Computed values

Within GGA-PBE, a film, in (001) orientation, of TiO2 (about 9 Å thick, with S for the outermost O) is found to have a calculated E_gap of 0.6 eV.

Within AM05, the (11-20) surface of ordered Sn0.8Ge0.2Se0.2Te0.8 (R3m) (4.3 Å film) is found to have a calculated E_gap of 0.8 eV.

The (100) surface of theta-Al2Cu (6.1 Å film) was studied in PBEsol+D3(BJ) (remark: doubtful), where its density of states N(E) averaged over approximately EF ± 0.2 eV equals 0.422 states/eV per atom.

Within RPBE, SiGeN2O (P2_1) (remark: doubtful: it includes the strain energy of another functional's geometry) is found to have an excess enthalpy over a mechanical mixture of Cmc21 Si2N2O and Cmc21 Ge2N2O of 4.928 meV per atom.

Sodium-site magnesium in NaMnO2 (P2/c) (1 in 8) was studied in GGA-PBE (remark: doubtful), where its net spin magnetisation per cell equals 0.426 μ_B and its max. atomic spin moment ms equals 3.669 μ_B.

Within GGA-PBEsol, the (001) surface of Ru2Si (Pnma) (14.8 Å film) is found to have a surface energy of 2.7 J m-2.

Within GGA-PBE, the (001) surface of TiSiGe (P2/c) (12.0 Å film) is found to have a density of states N(E) averaged over approximately EF ± 0.2 eV of 0.570 states/eV per atom.

Zirconium-site tungsten in Zr2CSe (R-3m) (1 in 14) was studied in GGA-PBEsol, where its substitutional energy equals 2.6 eV.

Within PW91, Ga2AlN3 (P3m1) is found to have a calculated largest energy gap near the Fermi level of 2.237 eV and a calculated energy separation between the highest filled and lowest empty states of 2.237 eV. Experiment gives Ga2AlN3 (alloy, P63mc) a band gap of 4.09 eV (film, photoluminescence peak).

A neutral silicon-site vacancy in Pd6GeSi2 (P31m) (27-atom cell) was studied in r²SCAN, where its mean outward NN displacement Δr around the defect equals 0.040 angstrom and its largest displacement magnitude among host-lattice atoms equals 1.706 angstrom.

Within r²SCAN, Ti5C2N3 (I4/mmm) (remark: doubtful: it includes the strain energy of another functional's geometry) is found to have an E_form of -1.6 eV atom⁻¹.

Within PET-OMat-S (machine-learned potential), neutral antisite arsenic on the antimony sublattice (site 3 of 4) in ordered Ga0.5Al0.5As0.5Sb0.5 (Pm) (32-atom cell, from the pure elements) is found to have an energy of formation of -0.4 eV.

Within PET-OMAD-S (machine-learned potential), Sn2SiGe3 (P3m1) (remark: without LO-TO splitting) is found to have a highest optical phonon frequency at Γ of 336 cm^-1.

The (11-20) surface of Ga2Al3As4Sb (R3m) (6.1 Å film) was studied in PBE+D4, where its conduction band minimum below the vacuum level equals 5.0 eV.

Within PBE0@PBE, hexagonal diamond (C) is found to have a calculated largest energy gap near the Fermi level of 4.999 eV and a calculated energy separation between the highest filled and lowest empty states of 4.999 eV. In the lab, C (adamantine) shows a band gap of 5.6 eV (300 K).

Si substituting for Ge in SnGe (C2/m) (under +4.5% of biaxial strain in the (010) plane, 16.7% Si) was studied in GGA-PBEsol, where its density of states N(E) averaged over approximately EF ± 0.4 eV equals 0.429 states/eV per atom.